DFT results

Task: estimate the PBEsol result for SbTe2 (space group P-3m1) (remark: doubtful: the k-mesh, or the interpolation on it, may be too coarse).
Answer: DOS near EF (about ±0.2 eV) 0.785 states/eV per atom and mean carrier speed at the Fermi energy 7.737 10⁵ m/s

Q: What does MEAM (force field) give for L10 NiFe (space group P4/mmm) ((110) in-plane biaxial strain of +3%)?
A: The volume is 12 Å3/atom.
As measured, unstrained NiFe (P4/mmm) has a volume of 11.49 Å³/atom (diffraction).

Task: estimate the PBE result for TaW3Si8 (space group C2/m).
Answer: a 8.590 Å, cell parameter along the b axis 3.243 Å, c-axis lattice parameter 12.59 Å, mass per unit volume 9.482 g/cm³, mean distance to the closest neighbouring atom 2.636 Å and lattice angle β of the conventional cell 107.0 degrees

Task: estimate the PBEsol result for Al3GaN4 (space group Pm-3m) ((001) plane strained biaxially by +2.25%, remaining dimensions unchanged).
Answer: strain energy 14.62 meV/atom and average in-plane stress (σxx + σyy)/2 (tensile > 0) 11.60 GPa

Task: estimate the r2SCAN result for CoPdNi2Si8 (space group Cm) (under an applied pressure of 1.5 GPa).
Answer: calculated energy band gap 0.0 eV

Q: What does PBEsol give for C15 ZrV2?
A: The ν (Hill average) is 0.457, the longitudinal wave speed cL in a polycrystal is 5.019 km/s, the vt (polycrystal) is 1.418 km/s and the elastic-constant Debye temperature TD is 191.4 K.
Measurements on it find a Debye temperature of 230 K (from the room-temperature elastic constants, on a polycrystal).

Task: estimate the PBE+U result for zircon terbium orthovanadate (remark: 4f levels left out).
Answer: calculated lowest unoccupied minus highest occupied band energy on the Brillouin-zone sampling grid (can exceed the band gap, 0 if smaller than 0.1 eV) 3.00 eV

Task: estimate the PBE result for rock-salt LaS (space group Fm-3m).
Answer: elastic stiffness constant C44 19.56 GPa, ν (Hill average) 0.305, longitudinal wave speed cL in a polycrystal 4.881 km/s, vt (polycrystal) 2.584 km/s and elastic-constant Debye temperature TD 291.8 K
In experiments on it, the Debye temperature is 276 K (calorimetric, low-temperature specific heat).

Task: estimate the PBE result for In2AlGaO6 (space group R3) (-1.2% biaxial strain in the (0001) plane).
Answer: volume 11 Å3/atom

Task: estimate the PBE result for HfMoO5 (space group Pm) ([100] axis strained uniaxially by +1.5%).
Answer: direction-averaged hole mass mh (harmonic mean) 2.015 m_e, strain energy 0.929 meV/atom and σ (uniaxial, tension positive) 1.566 GPa

Q: What does WC give for GdCrGe3 (space group P63/mmc)?
A: The calculated energy band gap is 0.0 eV.

Q: What does r2SCAN+D3(BJ) give for ZrCl4 (zirconium(IV) chloride) (space group P2/c) (remark: doubtful)?
A: The direction-averaged hole mass mh (harmonic mean) is 1.835 m_e.

Task: estimate the RPBE result for Li2BiAsF12 (space group P-1).
Answer: ΔEf -2.3 eV atom⁻¹

Task: estimate the PBE+D3 result for ZnSnO2 (space group P4mm) (remark: without LO-TO splitting).
Answer: ω_max(Γ) 521 cm^-1

Q: What does GFN1-xTB (tight binding) give for WPtSe4 (space group P3m1)?
A: The volume is 18 Å3/atom.

Q: What does SevenNet-0 (machine-learned potential) give for Sc4LiPb (space group P-6m2)?
A: The ΔEf is -0.1 eV atom⁻¹.